Computed values

HSE06+D3(BJ) predicts that TiPt3S8 (P-3m1) has a calculated lowest direct band-gap energy E_dir of 0.456 eV.
r²SCAN+rVV10 gives Sn3S5Se (R3) a lowest zone-centre optic mode frequency (negative when imaginary) of 73.02 cm⁻¹.
HSE gives cubic ScRhCuSi (No. 216) a bulk modulus of 158 GPa.
HISS gives monoclinic Li3TaO4 (lithium orthotantalate) (No. 12) a V/N of 9.3 Å³ per atom. In the lab, Li3TaO4 (C2/c) shows a volume of 9.39 Å³/atom (diffraction).
HSE12s gives hexagonal TiNiAs (No. 194) (fixed HfNiAs cell) a calculated E_gap of 0.00 eV.
GGA-PBEsol predicts that cubic W (tungsten) (No. 223) ((110)-plane biaxial strain: -2.4%) has a lowest zone-centre optic mode frequency (negative when imaginary) of 101.7 cm⁻¹.
r²SCAN+SOC gives tetragonal TiAu2 (No. 139) a N(E) within ~0.2 eV of E_F of 0.474 states/eV per atom, a largest local spin magnetic moment μ_spin of 0.410 μ_B and a max. abs. orbital moment on a single atom of 0.053 μ_B.
optB88-vdW predicts that rhombohedral NiCoO2 (No. 166) ((0001) in-plane biaxial strain of +3.6%, no out-of-plane cell relaxation) has a N(E) within ~0.2 eV of E_F of 0.459 states/eV per atom, a mean carrier speed at the Fermi energy of 2.124 10⁵ m/s, a total energy per atom referenced to zero strain of 27.53 meV/atom and an average of the two in-plane principal stresses (tension taken as positive) of 12.05 GPa.
LDA gives CaCd2Sb2 (P-3m1) a heat of formation of -0.47 eV/atom.
r²SCAN predicts that tetragonal ordered Mg0.5Zn0.5O (No. 123) (+3% strain along the [110] axis, no transverse cell relaxation) has a calculated lowest direct band-gap energy E_dir of 3.365 eV. Experimentally, Mg0.5Zn0.5O (alloy, P63mc) has a band gap of 4.5 eV (film).
HSE predicts that ThNCl (P4/nmm) has a calculated E_gap of 3.65 eV. When ThNCl (P4/nmm) is measured, the band gap is 3.79 eV (UV-vis diffuse reflectance).
GGA-PBEsol predicts that orthorhombic ordered TiGe0.5Si1.5 (No. 25) has a heat of formation of -0.46 eV/atom.
r²SCAN+SOC gives trigonal BaLaAg2Zn2 (No. 164) a calculated E_gap of 0.00 eV.
r²SCAN gives monoclinic Li2PbGeTe2SSe (No. 8) (remark: doubtful) an electron effective mass m* of 0.80 m0.
r²SCAN gives NaRhGa (P4/nmm) a N(E) within ~0.2 eV of E_F of 0.312 states/eV per atom, a Hill shear modulus of 18.47 GPa, an isotropic Young's modulus in the Voigt–Reuss–Hill (VRH) scheme of 47.91 GPa, a c11 of 124.8 GPa, a c12 of 27.63 GPa and a c13 of 13.43 GPa.
r²SCAN+D3(BJ) predicts that c-Zr3N4 (I-43d) (-0.5% biaxial strain in the (110) plane) has a total energy per atom referenced to zero strain of 0.729 meV/atom and an average of the two in-plane principal stresses (tension taken as positive) of -2.158 GPa.
GGA-PBEsol gives trigonal BaRhSiO6 (No. 149) (remark: doubtful) a c44 of 34.55 GPa, a Voigt-Reuss-Hill Poisson ratio ν_VRH of 0.347, an isotropic aggregate V_P of 5.633 km s⁻¹, an isotropic aggregate V_S of 2.725 km s⁻¹ and a Debye temperature derived from elastic moduli of 382.6 K.
r²SCAN predicts that rhombohedral SnGe4SSe4 (No. 160) (remark: doubtful: it relaxed to a cell whose proportions differ from the given one's by over 8%) has a lowest zone-centre optic mode frequency (negative when imaginary) of 34.81 cm⁻¹.
r²SCAN+D3(BJ) gives monoclinic W4S6TeSe (No. 8) a V/N of 19.4 Å³ per atom.
AM05 gives rhombohedral Ca2BiIO6 (No. 146) (remark: doubtful: it relaxed to a cell whose proportions differ from the given one's by over 8%) a hole conductivity effective mass (directional harmonic mean) of 1.051 m0, a c11 of 66.03 GPa, a c12 of 151.7 GPa, a c13 of 59.26 GPa and a c33 of 103.2 GPa.
r²SCAN predicts that orthorhombic WRu3 (No. 25) has a V/N of 14.1 Å³ per atom.
r²SCAN+D4 gives rhombohedral MgHg6Te7 (No. 160) a calculated E_gap of 0.00 eV.
r²SCAN gives orthorhombic MoRuRhPt (No. 47) a calculated E_gap of 0.00 eV.
r²SCAN gives tetragonal Sr2HgP2 (No. 139) a lowest zone-centre optic mode frequency (negative when imaginary) of 49.42 cm⁻¹.